DFT results

compound, symmetry, case, method, remark, result, measured
YZrAs2, No. 166, -, DFT-r2SCAN, -, volume per atom 22 Å³ per atom, -
Nb4VW3Al4, P2/m, -, SCAN, doubtful: it includes the strain energy of another functional's geometry, energy relative to the composition-weighted average of NbVAl and NbWAl in their Imma forms -8.251 meV per atom, -
Na2Ga2O2SSe, No. 6, -2% biaxial strain in the (001) plane, HISS, -, calculated E_g 4.0 eV, -
Ca3Fe2O5, Immm, -, r2SCAN+rVV10, -, electronic density of states near the Fermi level (within about 0.2 eV) 0.265 states/eV per atom; spin polarisation of the electronic states near the Fermi level -77.72 %; maximum local spin moment 3.176 μ_B, -
HfFeCoGa, No. 216, -, DFT (LDA), -, volume per atom 13 Å³ per atom, -
rutile SnO2, P42/mnm, +0.8% uniaxial strain along [110], AM05, without LO-TO splitting, highest phonon wavenumber at q = 0 (without LO–TO splitting) 722 cm-1, "unstrained SnO2 (rutile (cassiterite), P42/mnm): highest zone-centre phonon = 773 cm⁻¹ (Raman)"
CdHg3Zn4S8, No. 156, -, DFT-r2SCAN, -, conduction-band effective mass 0.12 m₀, -
sodium ozonide, No. 4, -0.5% uniaxial strain along [001], PET-OMat-S (machine-learned potential), -, volume per atom 14 Å³ per atom, unstrained NaO3 (Imm2): volume = 13.33 Å³/atom (diffraction)
PdSnSe2, No. 166, -, DFT-PBEsol, -, formation enthalpy -0.3 eV atom⁻¹, -
TaAlB, No. 63, -, DFT-r2SCAN, -, electron-phonon coupling constant λ 0.404; electron mean free path λ (300 K) 8.852 nm, -
Cs4Mg2Zn2As3P, No. 42, -, DFT-PBEsol, -, elastic-constant Debye temperature T_D 198.5 K, -
delafossite PdCoO2, -, +1.5% uniaxial strain along [0001], DFT-r2SCAN, -, lattice parameter along the a axis 2.814 Å; lattice constant c 18.02 Å; ρ 7.956 g/cm³; mean nearest-neighbour distance 1.929 Å; shortest Pd–X distance (X in the first shell) 2.025 Å; maximum first-shell bond length around palladium 2.025 Å, "unstrained PdCoO2 (delafossite 3R, R-3m): a = 2.831, c = 17.746 Å (hexagonal setting, powder X-ray diffraction)"
LuAl, No. 221, -, vdW-DF-C09, -, elastic constant C44 82.26 GPa; Poisson's ratio (Voigt–Reuss–Hill average) 0.272, -
Sr2ZrSnO6, No. 6, -, r2SCAN+rVV10, -, conduction-band effective mass 0.50 m₀, -
ErAuCu4, No. 216, -, SevenNet-0 (machine-learned potential), -, volume per atom 15 Å³ per atom, -
Y3LiAl2, No. 123, -, PET-MAD-S 1.6 (machine-learned potential), -, lowest optical-branch frequency at the BZ center (negative for an imaginary mode) 78.16 cm-1, -
K2SiCl6, No. 225, -, N12, -, conduction-band effective mass 0.63 m₀, -
Mg5TiAl2, C222, -, DFT-HSE06, -, electronic density of states near the Fermi level (within about 0.2 eV) 0.379 states/eV per atom; spin polarisation of the electronic states near the Fermi level -22.33 %; maximum local spin moment 1.652 μ_B, -
PdAuAgCu, No. 119, -, DFT-HSE06, -, formation enthalpy -0.1 eV atom⁻¹, -
w-boron nitride, No. 186, -, DFT-HSE06, -, volume per atom 6 Å³ per atom, BN (F-43m): volume = 5.91 Å³/atom (diffraction)
Al3InTe4, No. 121, -, DFT-PBEsol, -, volume per atom 27 Å³ per atom, -
Hf3TiC4, Cmmm, -, DFT-HSE06, -, lowest optical-branch frequency at the BZ center (negative for an imaginary mode) 131.6 cm-1, -
MnFe2In, No. 225, -, DFT-PBEsol, -, total magnetic moment per atom 0.5 μB per atom, -
Sn3InN, No. 221, -, DFT-r2SCAN, without LO-TO splitting, highest phonon wavenumber at q = 0 (without LO–TO splitting) 94 cm-1, -